{"compound": "ordered Mg₀.₅Zn₀.₅SnO₃", "space_group": "No. 146", "system": "neutral vacant tin site (site 1 of 2), 40-atom host supercell, chemical potentials taken from the elemental phases", "method": "DFT (PBEsol)", "formation enthalpy [eV]": 10.22}
{"compound": "ordered ZnS₀.₆Se₀.₄", "space_group": "No. 8", "system": "neutral vacant zinc site (site 5 of 5), 30-atom host supercell, chemical potentials taken from the elemental phases", "method": "SevenNet-l3i5 (machine-learned potential)", "formation enthalpy [eV]": 3.73}
{"compound": "Fe2B", "space_group": "I4/mcm", "method": "DFT (PBE)", "electronic density of states near the Fermi level (within about 0.2 eV) [states/eV per atom]": 0.695, "spin polarization near EF [%]": -17.44, "maximum spin magnetic moment on a single atom [Bohr magnetons]": 1.929, "observed": "ordered moment = 1.9 μB (tetragonal CuAl2-type, for Fe)"}
{"compound": "Ta3N5", "space_group": "Cmcm", "method": "BLYP", "remark": "doubtful: it includes the strain energy of another functional's geometry", "enthalpy of formation [eV/atom]": -1.09, "observed": "formation enthalpy = -849.8 kJ/mol (powder, high-temperature oxide melt drop solution calorimetry)"}
{"compound": "ordered Sc₀.₇₅In₀.₂₅N", "space_group": "No. 65", "system": "magnesium-for-indium substitution, 1 in every 4 substituted", "method": "PET-MAD-S 1.6 (machine-learned potential)", "substitution energy [eV]": -1.76}
{"compound": "thortveitite-type indium germanate(110) surface", "system": "16.0 Å thick", "method": "PBEsol+D3", "surface energy γ [J/m²]": 1.19}
{"compound": "AsB₂N", "space_group": "No. 156", "method": "DFT (PBE)", "highest zone-center phonon frequency of the computed cell [cm^-1]": 938.3}
{"compound": "GeNiPtSi", "space_group": "No. 99", "method": "optB88-vdW", "electronic density of states near the Fermi level (within about 0.2 eV) [states/eV per atom]": 0.270, "avg. Fermi velocity vF [10⁵ m/s]": 6.077}
{"compound": "Sn2S3Te", "space_group": "P3m1", "system": "Sb substituting for Te, 1 in 4", "method": "vdW-DF", "remark": "doubtful: it includes the strain energy of another functional's geometry", "substitution energy [eV]": -0.32}
{"compound": "Li3Cl2Br", "space_group": "I4/mmm", "method": "GW (G₀W₀@PBE)", "calculated band gap [eV]": 8.19}
{"compound": "ClCs₂I₅PbSn", "space_group": "No. 47", "method": "PET-OMat-S (machine-learned potential)", "highest zone-center phonon frequency of the computed cell [cm^-1]": 109.3}
{"compound": "AsS₁₂Se₁₁Ta₁₂", "space_group": "No. 157", "method": "PBE+D3(BJ)", "remark": "doubtful", "electronic density of states near the Fermi level (within about 0.4 eV) [states/eV per atom]": 0.658}
{"compound": "In₄N₃P", "space_group": "No. 215", "system": "neutral indium self-interstitial, 32-atom host supercell, chemical potentials taken from the elemental phases", "method": "DFT-LDA", "remark": "doubtful: it includes the strain energy of another functional's geometry", "formation enthalpy [eV]": 1.95}
{"compound": "AlBIn₂N₄", "space_group": "No. 8", "method": "DFT (PBE)", "remark": "doubtful: the cell and its end members may not have kept one structure", "energy relative to the composition-weighted average of AlInN₂ and InBN₂ in their Cm forms [meV/atom]": 37.95}
{"compound": "ordered MgGe₀.₅Si₀.₅N₂", "space_group": "No. 7", "system": "bismuth-for-germanium substitution, 1 in every 4 substituted", "method": "DFT (PBEsol)", "M_tot per cell [Bohr magnetons]": 0.999, "maximum spin magnetic moment on a single atom [Bohr magnetons]": 0.192}
{"compound": "ordered GaP₀.₅As₀.₅(112̄0) surface", "space_group": "No. 156", "system": "7.8 Å thick", "method": "DFT (PBEsol)", "ionisation energy [eV]": 5.36}